crystal & symmetry & case & experiment & functional & result \\
\hline
MgAl2O4 spinel & Fd-3m & - & volume 9.42 Å³/atom (diffraction) & MACE-MPA-0 (machine-learned potential) & cell volume per atom 9.7 A^3/atom \\
Sn3S2Se4 & R3, No. 146 & sheet, 1 layer & - & LDA & conduction-band effective mass 0.32 m0 \\